First-principles data

Al₅Sb₃As₂ in Cm, #8, +2.25% isotropic strain within the (001) plane; HSEsol; calculated min. direct gap: 1.754 eV
GeSi₃C₃Sn in Cm, #8, +1% isotropic strain within the (010) plane; HSE12s; calculated min. direct gap: 0.713 eV
calcium hexafluoroplumbate (CaPbF₆) in Fm3̄m, #225, under 8 GPa; evGW0@PBEsol; calculated min. direct gap: 8.500 eV
RbMgN₃O₆ in R3, #146; DFT (LDA); calculated min. direct gap: 2.499 eV
ZrHf₂SSe₅ in P3m1, #156, -1% uniaxial deformation along [112̄0]; DFT (LDA); calculated min. direct gap: 0.762 eV
CdO in I4/m; DFT (r2SCAN); calculated min. direct gap: 0.635 eV; vs experimental value: CdO (Fm-3m): smallest direct gap 2.22 eV (polycrystal, optical, degenerate n-type, annealed at 800 C, Burstein-shifted, photocurrent spectroscopy)
MoW3O12 in Pm, +1.6% biaxial strain in the (001) plane, other dimensions held; hybrid DFT (HSE06) (remark: doubtful: two programs disagree under PBEsol); calculated min. direct gap: 2.411 eV
Cs₂Ga₂As₂O in C2/m, #12, shear strain of +4.5% between the [100] and [010] directions; PBE0; calculated min. direct gap: 2.428 eV; strain-induced change in total energy: 4.017 meV/atom; shear stress τ: 1.062 GPa
hawleyite (cadmium sulfide); rVV10; calculated min. direct gap: 0.775 eV; vs experimental value: band gap 2.42 eV (sphalerite, 298 K)
AgPN₂ in I4̄2d, #122, under 8 GPa; ωB97X; calculated min. direct gap: 9.559 eV
CaMgTe₂ in R3̄m, #166; ωB97X; calculated min. direct gap: 7.404 eV
Ca₆ZrSe₈ in Fm3̄m, #225, -1.2% isotropic strain within the (111) plane; hybrid DFT (HSE06); calculated min. direct gap: 2.480 eV
Mg2BN2Cl in C2/c; hybrid DFT (HSE06); calculated min. direct gap: 5.230 eV
ScInSe₂ in P6₃/mmc, #194, +2% biaxial strain in (0001), no Poisson relaxation; hybrid DFT (HSE06); calculated min. direct gap: 1.720 eV; strain-induced change in total energy: 6.303 meV/atom; average of the two in-plane principal stresses (tension taken as positive): 1.905 GPa
rock-salt sodium bromide, -1% uniaxial deformation along [110]; GW (G0W0 from PBE); calculated min. direct gap: 6.749 eV; vs experimental value: unstrained NaBr (NaCl structure, Fm-3m): band gap 7.5 eV (approximate value)
HfZr₂Co₃Zn₃In₃ in Imm2, #44, +1.5% isotropic strain within the (001) plane; hybrid DFT (HSE06) (remark: doubtful: the gap is so narrow that the bands may be crossed or inverted); calculated min. direct gap: 0.386 eV
MgZn2F6 in P-31m, at 8 GPa; hybrid DFT (HSE06); calculated min. direct gap: 7.679 eV
Te2Se in R3m, +2.4% biaxial strain in the (0001) plane; HSE06+D3(BJ); calculated min. direct gap: 0.822 eV
CaPbHf₂O₆ in Imm2, #44, +3% biaxial strain in (100), no Poisson relaxation; hybrid DFT (HSE06); calculated min. direct gap: 4.585 eV
silver tetrafluoroborate (AgBF₄) in Cmcm, #63, fixed NaBF₄ cell; DFT (r2SCAN); calculated min. direct gap: 3.745 eV
CuGa₂AsSe₂ in I4̄m2, #119; DFT (r2SCAN); calculated min. direct gap: 0.190 eV
SrScAgSe₃ in Cmcm, #63; r2SCANh; calculated min. direct gap: 2.052 eV
Ga₃AlPAs₃ in Amm2, #38, +0.75% isotropic strain within the (001) plane; DD-PBE0; calculated min. direct gap: 1.384 eV
Al₂NP in P3m1, #156; LAK; calculated min. direct gap: 0.174 eV
MgAcSiBr in R3̄m, #166; HSE06+D3(BJ); calculated min. direct gap: 1.469 eV; hole conductivity effective mass (directional harmonic mean): 0.652 m_e
CsNaZnS2 in C2/c; r2SCAN+D3(BJ); calculated min. direct gap: 3.102 eV
MgHg₂Zn₃Te₆ in P3m1, #156, uniaxially strained by -3.6% along [0001], zero transverse strain; DD-RSH-CAM; calculated min. direct gap: 1.558 eV
rutile hafnium oxide, -1% isotropic strain within the (001) plane; WC; calculated min. direct gap: 3.998 eV; vs experimental value: unstrained HfO2 (monoclinic, P21/c): smallest direct gap 5.61 eV (powder, 300 K, diffuse reflectance)
GaAl2As2Sb in Imm2, +3.6% biaxial strain in the (010) plane; PBEsol+D3(BJ); calculated min. direct gap: 0.688 eV
Hf₃TiO₈ in C2/m, #12, -2.4% biaxial strain in (001), no Poisson relaxation; RS-DDH; calculated min. direct gap: 4.767 eV
BiGaO₃ in Cm, #8; r2SCANh+SOC; calculated min. direct gap: 3.774 eV
BeCd3S2Se2 in R3m, +0.5% biaxial strain in the (10-10) plane; RS-DDH; calculated min. direct gap: 1.949 eV